MS-B86bl run on GdRu4Sn6 in I-42m, #121 finished: mean density of states in a window of roughly ±0.4 eV centred on EF = 0.576 states/eV per atom, spin polarization around the Fermi energy = -1.18 %, maximum site-projected spin moment = 6.868 μ_B
r2SCAN+SOC run on Sr3In2Sn2 in Immm, #71 finished: mean density of states in a window of roughly ±0.4 eV centred on EF = 0.308 states/eV per atom
DFT (PBEsol) run on A15 Ta3Au in Pm-3n, #223, La_{Ta} defect, on 1 of 24 sublattice sites finished: mean density of states in a window of roughly ±0.4 eV centred on EF = 1.015 states/eV per atom
DFT (PBEsol) run on ZrTiPd in P4/mmm, #123, V_{Ti}× defect, calculated in a cell of 54 atoms finished: mean density of states in a window of roughly ±0.4 eV centred on EF = 0.868 states/eV per atom
HSE12s run on CrAu6In in P4/mmm, #123, Cr_{In}× defect, calculated in a cell of 32 atoms (remark: not the ground state) finished: mean density of states in a window of roughly ±0.4 eV centred on EF = 0.285 states/eV per atom, spin polarization around the Fermi energy = 2.65 %, net μ_spin per cell = 22.98 μ_B, maximum site-projected spin moment = 4.298 μ_B
DFT (PBEsol) run on ScPdGa4 in P21/m, #11, Cd_{Ga} defect (10-fold site), on 1 of 16 sublattice sites finished: mean density of states in a window of roughly ±0.4 eV centred on EF = 0.326 states/eV per atom
DFT (PBEsol) run on FeIr2Pt in I-4m2, #119, Mn_{Fe} defect, on 1 of 8 sublattice sites finished: mean density of states in a window of roughly ±0.4 eV centred on EF = 1.054 states/eV per atom, spin polarization around the Fermi energy = -5.77 %, net μ_spin per cell = 24.24 μ_B, maximum site-projected spin moment = 3.014 μ_B
DFT (PBEsol) run on Ti4CrCN4 in R3m, #160 finished: mean density of states in a window of roughly ±0.4 eV centred on EF = 0.397 states/eV per atom, spin polarization around the Fermi energy = 5.79 %, maximum site-projected spin moment = 1.997 μ_B
DFT (PBEsol) run on tantalum diboride (TaB2) in P-3m1, #164, Ni_{Ta} defect, on 1 of 18 sublattice sites finished: mean density of states in a window of roughly ±0.4 eV centred on EF = 0.271 states/eV per atom
HSE06 hybrid DFT run on Au3Ag2 in P4/m, #83, V_{Au}× defect (next to 8 Ag and 4 Au), calculated in a cell of 30 atoms finished: mean density of states in a window of roughly ±0.4 eV centred on EF = 0.229 states/eV per atom
rev-vdW-DF2 run on Ti2Ni in Fd-3m finished: mean density of states in a window of roughly ±0.4 eV centred on EF = 1.483 states/eV per atom
OFR2 run on Sc5Ru4Ga in P4/mmm, #123, V_{Ru}× defect (site 2 of 2), calculated in a cell of 40 atoms finished: mean density of states in a window of roughly ±0.4 eV centred on EF = 0.675 states/eV per atom
r2SCAN meta-GGA run on uranium dibismuthide (UBi2) in P4/nmm, #129 (remark: not the ground state) finished: mean density of states in a window of roughly ±0.4 eV centred on EF = 1.366 states/eV per atom, spin polarization around the Fermi energy = 56.25 %, maximum site-projected spin moment = 2.439 μ_B; vs expt.: ordered moment 2.1 μB (for U)
DFT (PBEsol) run on LaY2In3 in P4/mmm finished: mean density of states in a window of roughly ±0.4 eV centred on EF = 0.621 states/eV per atom
DFT-LDA run on Cu4Al3 in R3m, #160 (remark: doubtful) finished: mean density of states in a window of roughly ±0.4 eV centred on EF = 0.267 states/eV per atom
M11-L run on Co2AlSi2 in P-3m1 finished: mean density of states in a window of roughly ±0.4 eV centred on EF = 0.347 states/eV per atom
HSE12s run on Ti9ScAl26 in I4/mmm, #139 finished: mean density of states in a window of roughly ±0.4 eV centred on EF = 0.406 states/eV per atom
DFT (PBEsol) run on Y5Ge3 in P63/mcm, #193, Xe_{i}× defect, calculated in a cell of 32 atoms finished: mean density of states in a window of roughly ±0.4 eV centred on EF = 0.694 states/eV per atom
MVS run on Cr3Si-type triniobium aluminide finished: mean density of states in a window of roughly ±0.4 eV centred on EF = 1.219 states/eV per atom
TM run on WSiC2 in R3m, #160, Ge_{C} defect (site 3 of 8), with 3.12% germanium (remark: doubtful: the cells may differ in a second way, such as a distortion that only some of them made, so their differences needn't come from the stated change) finished: mean density of states in a window of roughly ±0.4 eV centred on EF = 0.276 states/eV per atom
vdW-DF-cx run on Rh3CuAl2 in P4/mmm, neutral Cu vacancy, 24-atom cell finished: mean density of states in a window of roughly ±0.4 eV centred on EF = 0.663 states/eV per atom
DFT (PBEsol) run on ZrTa2Ge6 in C222, #21 finished: mean density of states in a window of roughly ±0.4 eV centred on EF = 0.274 states/eV per atom, mixing energy relative to ZrGe2 and TaGe2 in the P6222 structure = -16.90 meV atom⁻¹
DFT (PBEsol) run on ScCoCuSn in F-43m, #216, V_{Co}× defect, calculated in a cell of 32 atoms finished: mean density of states in a window of roughly ±0.4 eV centred on EF = 0.693 states/eV per atom
DFT (PBEsol) run on ordered AlAs0.5Sb0.5 in Cm, #8 finished: mean density of states in a window of roughly ±0.4 eV centred on EF = 0.324 states/eV per atom